Calculated properties

| Compound | Symmetry | Case | measured | Theory | Remark | Result |
|---|---|---|---|---|---|---|
| Mo4S5SeTe2 | P3m1 | under 1 GPa pressure | - | PBE+D3(BJ) | - | change in volume -1.786 % |
| Ga6PAs5 | Cm | -2.25% biaxial strain in (001), no Poisson relaxation | - | DFT-PBEsol | - | computed smallest direct gap 0.622 eV |
| InGaScAlO6 | R3 | +1% uniaxial deformation along [0001] | - | DFT-PBEsol | - | lattice constant a 5.156 Å; lattice constant c 13.89 Å; density 5.492 g/cm³; mean distance to the nearest neighbour 1.968 Å; shortest distance from Ga to its first shell of neighbours 1.966 Å; longest distance from Ga to its first shell of neighbours 2.120 Å |
| Ta5W2C7 | R-3m | +1% uniaxial deformation along [1-100] | - | PET-OMat-S (machine-learned potential) | - | energy relative to the unstrained cell 1.519 meV/atom; uniaxial stress, positive in tension 4.122 GPa |
| MnCoNi2 | Pmmm | - | - | DFT (LDA) | - | density of states within about 0.4 eV of the Fermi level 1.416 states/eV per atom; largest spin moment on one atom 2.733 μB |
| Mg2Hg2Se3Te | Pm | - | - | DFT-PBEsol | - | volume 29.0 Å³ per atom |
| VNbC2 | P-6m2 | under 15 GPa pressure | - | DFT-r2SCAN | doubtful: the cells may be in different spin or electronic states, so their differences needn't come from the stated change | net moment 0.22 μB per atom |
| In6TeS5 | - | sheet, uniaxial strain ε_xx = -0.75%, x ∥ shortest lattice vector | - | DFT-PBE | doubtful | electron affinity 4.35 eV |
| cubic PbZrO3 | Pm-3m | - | - | DFT-PBE | - | energy of formation -2.44 eV per atom |
| BaMg2P2 | P-3m1 | at the lattice parameters of BaCd2P2 | - | DFT-PBEsol | without LO-TO splitting | top optical phonon 302 cm⁻¹ |
| AlSb | R-3m | at 2 GPa | AlSb (F-43m) at ambient pressure: volume = 28.86 Å³/atom (diffraction) | DFT (LDA) | - | volume 21.2 Å³ per atom |
| TiVO3 | R-3 | - | - | DFT-PBE | not the ground state | volume 10.3 Å³ per atom |
| ZnSnBr6 | - | sheet | - | RPBE+D3 | doubtful: the differences between the cells may be largely numerical noise or rounding | hole mass (harmonic mean over directions) 1.699 m_e |
| CaCo2Ge2 | I4/mmm | - | - | DFT-PBEsol | - | density of states within about 0.2 eV of the Fermi level 0.469 states/eV per atom |
| InGaPAs | P3m1 | +2% biaxial strain in the (0001) plane | - | SevenNet-l3i5 (machine-learned potential) | - | volume 25.9 Å³ per atom |
| La2Mn5B2 | R-3m | - | - | DFT-PBE | - | lattice constant a 5.357 Å; lattice constant c 31.55 Å |